Calculated properties

Compound & Symmetry & Case & Method & Calculated bandgap energy [eV] & expt. \\
\hline
rhombohedral Ba$_2$BiO$_6$Ta & - & biaxially strained by +1.6% in the (0001) plane, cell otherwise fixed & DFT-PBEsol & 2.5 & Ba2BiO6Ta (R-3): band gap 3.2 eV (film, 40 nm, optical absorption) \\
VReS₄ & - & freestanding sheet & optB88-vdW & 1.1 & - \\
CdO$_4$SnZn & Pmc2$_1$, orthorhombic & 8 GPa & DFT-HSE06 & 2.3 & - \\
AlB$_7$N$_8$ & Cmm2, orthorhombic & uniaxially strained by -1.5% along [100], zero transverse strain & HSE06@PBE & 5.4 & - \\
Co$_{12}$Mo$_2$NbTa & P-6m2, hexagonal & biaxially strained by +1% in the (0001) plane & DFT-PBE & 0.0 & - \\
CdAs2O6 & P-31m & - & DFT-PBEsol & 2.1 & - \\
HfS$_3$Se$_3$Zr & Pm, monoclinic & - & HSE06@PBE & 0.9 & - \\
TaO2 & Pa-3 & - & revPBE & 0.0 & TaO2 (P42/mnm): band gap 0.3 eV (film, spectroscopic ellipsometry) \\